Simulation summary

We ran r2SCAN on HfZrCB (space group P4/mmm) and found that its Θ_D (elastic) is 529.3 K. We ran WC on Sr2Ca4P3At3 (space group C2/m, no. 12) (remark: doubtful: it includes the strain energy of another functional's geometry) and found that its formation energy from the elements is -1.42 eV per atom. We ran PET-OMAD-S (machine-learned potential) on SrRhAl4Si2 (space group P4/mmm) and found that its bulk modulus is 83 GPa. When cubic CdS (space group F-43m, no. 216) (under uniaxial strain of -0.5% in the [001] direction) is calculated with LAK, the strain energy is 0.053 meV/atom and the stress along the uniaxial loading direction (positive for tension) is -0.107 GPa. We ran TPSS on SrAlPt2Ga4 (space group Amm2) (remark: doubtful: it includes the strain energy of another functional's geometry) and found that its formation energy from the elements is -0.51 eV per atom. When KGaSi (space group P63/mmc, no. 194) is calculated with LDA, the lowest zone-centre optic mode frequency (negative when imaginary) is 52.50 cm^-1. Experiment gives GeTe (Fm-3m) a volume of 26.81 Å³/atom (diffraction). When GeTe (space group R-3m, no. 166) is calculated with r²SCAN+rVV10, the atomic volume is 28.4 Å³ per atom. When MgTiPtCu (space group F-43m, no. 216) is calculated with PBEsol, the lowest zone-centre optic mode frequency (negative when imaginary) is 94.11 cm^-1, the dimensionless electron–phonon coupling λ_el-ph is 0.525 and the electron mean free path at 300 K is 2.690 nm. We ran r2SCAN on Sn2Ge2SSe3 (space group R3m, no. 160) and found that its atomic volume is 25.3 Å³ per atom. We ran HSE06+BSE on SnZrSiGeO7 (space group P1, no. 1) and found that its binding energy of the lowest zero-momentum exciton is 0.593 eV, its E_opt (first bright exciton) is 3.600 eV and its index of refraction at 589 nm (excitons included) is 2.144. We ran r2SCAN on Sc2TeS (space group R3m, no. 160) ((11-20) biaxial strain, ε = +1%) and found that its unit cell dimension c is 20.37 Å, its theoretical density is 4.841 g/cm^3, its mean nearest-neighbour (NN) spacing is 2.682 Å, its shortest bond length from S to its first coordination sphere is 2.571 Å, its longest S bond length in the first coordination shell is 2.649 Å and its out-of-plane strain normal to (11-20) is -0.620 %. When Ni4N (space group Pm-3m, no. 221) ((001) biaxial strain, ε = +1.2%) is calculated with PBEsol, the magnetization M is 0.29 μB per atom. We ran LAK on TaCuGa2 (space group P4/mmm, no. 123) and found that its atomic volume is 15.2 Å³ per atom. When In4NAs3 (space group R3m) (-1.6% biaxial strain in the (0001) plane) is calculated with PBEsol, the atomic volume is 24.2 Å³ per atom. We ran r2SCAN on In2Al2P3As (space group R3m, no. 160) (under uniaxial strain of -1% in the [0001] direction) and found that its lowest zone-centre optic mode frequency (negative when imaginary) is 44.18 cm^-1, its mean electronic dielectric constant ε_∞ is 8.676 and its n_avg (long-wavelength limit, mean over directions) is 2.945. When Sr2GeSe4 (space group P21/m, no. 11) is calculated with PBEsol (remark: without LO-TO splitting), the top zone-centre optical mode is 291 cm^-1. When PtPdNi4 (space group F-43m, no. 216) is calculated with HISS, the calculated E_g is 0.00 eV. When RbScIn2Cl6 (space group R3, no. 146) is calculated with SevenNet-l3i5 (machine-learned potential), the formation energy from the elements is -1.62 eV per atom. When TaPdS2 (space group P-6m2) is calculated with PET-OMat-S (machine-learned potential), the c44 is 20.36 GPa, the ν_VRH is 0.350, the polycrystalline longitudinal sound velocity is 4.382 km/s, the shear sound speed (polycrystalline) is 2.104 km/s and the Θ_D (elastic) is 267.6 K. We ran PBEsol on ScBi3S6 (space group R-3, no. 148) and found that its atomic volume is 25.6 Å³ per atom. We ran HSE06 on K2HfWO6 (space group Fm-3m, no. 225) and found that its calculated E_g is 3.46 eV. When K2Li2ZrSe4 (space group C2/m) is calculated with PBEsol, the atomic volume is 23.7 Å³ per atom. When TaTiSi (space group I4/mmm) is calculated with PBEsol (remark: doubtful: it relaxed to a cell whose proportions differ from the given one's by over 8%), the average DOS within approximately ±0.4 eV of the Fermi level is 0.609 states/eV per atom. When CrB-type ScSi (space group Cmcm) (-3% uniaxial strain along [010]) is calculated with CHGNet 0.3.0 (machine-learned potential) (remark: without LO-TO splitting), the top zone-centre optical mode is 233 cm^-1.